DFT results

With DFT (r2SCAN), we obtain for W2MoReC4 (space group P3m1) a V/N of 10.3 Å³ per atom.

With hybrid DFT (HSE06), we obtain for orthorhombic barium phosphide Ba3P4 (space group No. 43) a calculated band gap of 1.09 eV.

Calculations on rhombohedral As2BaO11Ta2 (space group No. 155) with DFT-PBEsol yield a formation energy per atom of -2.29 eV atom⁻¹.

Calculations on orthorhombic PrPt intermetallic (space group No. 63) with DFT-PBEsol (remark: 4f moments left out) yield a magnetic moment per atom of 0.00 Bohr magnetons per atom.

In experiments on ScOF (P21/c), the volume is 11.46 Å³/atom (diffraction). With HSE06+D3, we obtain for monoclinic ScOF (space group P21/c) a V/N of 11.2 Å³ per atom.

With PBE-D3(BJ), we obtain for GaPO4 with the LAU topology at 202 K and 1 bar a ΔE vs. quartz of 11.9 kJ/mol per T.

Calculations on WS2–WSe2 alloy (50% WSe2) doped with Nb to 10^19.6 cm⁻³ and grown at 1050 °C at anion share 0.7 with VASP (PBEsol with hybrid band edges) (remark: in holes, at the solubility limit) yield a log₁₀(doping limit/cm⁻³) of 20.62.

Experiment gives BiOI (P4/nmm) a smallest direct gap of 1.94 eV (298 K, optical absorption) and a density of 7.92 g/cm³. With HSE06+D3, we obtain for tetragonal bismuth oxyiodide a calculated min. direct gap of 2.60 eV, a density ρ of 8.39 g/cm³ and an energy relative to competing phases of -55 meV/atom.

Calculations on Ba2LaTaO6 (space group P21/c) with DFT (r2SCAN) yield a formation energy per atom of -3.38 eV atom⁻¹.

With DFT-PBE, we obtain for the (010) face of orthorhombic LaSn intermetallic (space group No. 63) a work function φ of 2.46 eV.

Calculations on the HO–Si–Si–CN surface dimer with DFT-PBE yield an energy cost of strain and steric crowding of -0.07 eV per dimer and an ionization potential (IP) of 6.27 eV.

With DFT (r2SCAN), we obtain for orthorhombic thulium copper silicide Tm3Cu4Si4 (space group No. 71) (spin-unpolarized) a V/N of 16.7 Å³ per atom.

Experimentally, HgIn2Se4 (I-4) has a volume of 28.00 Å³/atom (diffraction). With DFT (r2SCAN), we obtain for tetragonal mercury indium selenide (space group No. 82) a V/N of 29.4 Å³ per atom.

Calculations on H2N–Si–Si–H dimers with VASP (PBE, half hole) yield a core-level shift (CLS) of N 1s of 0.00 eV, a Si 2p XPS shift of the left-hand atom of 0.69 eV and a Si 2p core-level shift of the right atom of 0.28 eV.

Calculations on Zn MOF-74 with Sr on 3 of six sites and Cl on its rings with r2SCAN-D4 yield an Eb(PH3) of 78.2 kJ mol⁻¹, a density ρ of 1.45 g/cm³ and a maximum diameter of a sphere that can diffuse through of 9.1 angstrom.

Calculations on tetragonal potassium lithium oxide K2Li4O3 (space group No. 139) (ion: Li, by: vacancy) with the learned potential PET-MAD (on structures that it relaxed and DFT didn't) yield an Em for Li vacancy migration (ML potential) of 0.26 eV.